Computed values

| crystal | symmetry | system | method | volume [Å³ per atom] | experiment |
|---|---|---|---|---|---|
| monoclinic Ta2Mo2C3 | No. 12 | - | DFT-r2SCAN | 11.9 | - |
| hexagonal Nb2Mn3Si | No. 194 | - | DFT-r2SCAN | 13.7 | - |
| Ca2SnS4 | Pnma | - | r2SCAN+rVV10 | 26.4 | - |
| ScCrC2 | P63/mmc | - | r2SCAN+rVV10 | 10.3 | - |
| chalcopyrite ZGP | No. 122 | - | DFT-r2SCAN | 19.9 | volume 20.05 Å³/atom (diffraction) |
| Y4Al4O11 | P1 | - | DFT-r2SCAN | 10.7 | - |
| rhombohedral MgCdSn2(SO4)6 | No. 146 | - | r2SCANh | 13.7 | - |
| orthorhombic BaAu2SiSe4 | No. 23 | - | DFT-HSE06 | 28.2 | - |
| Mn3Al4 | I4/mmm | no spin | DFT-r2SCAN | 12.4 | - |
| Zr6FeAl2 | P-62m | - | r2SCAN+rVV10 | 20.1 | volume 20.29 Å³/atom (diffraction) |
| hexagonal Nb3VSe6 | No. 182 | - | DFT-r2SCAN | 20.3 | - |
| cubic Rh17S15 | No. 221 | - | revTPSS | 15.1 | - |
| rock-salt praseodymium monophosphide | - | - | r2SCAN+rVV10 | 26.2 | volume 25.15 Å³/atom (diffraction) |
| orthorhombic Cs2MgTe2 | No. 72 | - | r2SCAN+rVV10 | 44.2 | - |
| orthorhombic HfPt2 | No. 63 | - | r2SCAN+rVV10 | 17.0 | - |
| triclinic Sr6Nb2O11 | No. 1 | - | DFT-r2SCAN | 15.4 | - |
| tetragonal Rb2HgSnS4 | No. 82 | spin-restricted | DFT-HSE06 | 31.1 | - |
| monoclinic NdRh3Sb2 | No. 12 | - | DFT-r2SCAN | 19.7 | - |
| tetragonal CuHg2BSe4 | No. 121 | - | r2SCAN+rVV10 | 22.4 | - |
| tetragonal Zr2P3S | No. 99 | - | DFT-r2SCAN | 17.0 | - |
| hexagonal La5Ge3 | No. 193 | - | DFT-r2SCAN | 30.7 | - |
| tetragonal Y2Pt2In | No. 127 | - | DFT-r2SCAN | 22.0 | - |
| monoclinic K3AgF6 | No. 14 | - | DFT-r2SCAN | 17.4 | - |
| Pd5PbP | P4/mmm | - | DFT-r2SCAN | 16.1 | - |